How well do first-principles methods describe Rb2SnAs2 (Ibam)?

### Volume
| source | value | notes |
|---|---|---|
| HSE | 37.11 Å³/atom | calculated |
| GGA-PBEsol | 35.84 Å³/atom | calculated |
| PET-OMat-S (machine-learned potential) | 38.4 Å³/atom | calculated |
| GGA-PBE | 38.04 Å³/atom | calculated |
| PET-MAD-S 1.6 (machine-learned potential) | 37.02 Å³/atom | calculated |
| optB88-vdW | 37.41 Å³/atom | calculated |
| r2SCAN+rVV10 | 35.91 Å³/atom | calculated |
| HSEsol | 35.64 Å³/atom | calculated |
| r²SCAN | 36.87 Å³/atom | calculated |
| measured | 36.15 Å³/atom | diffraction |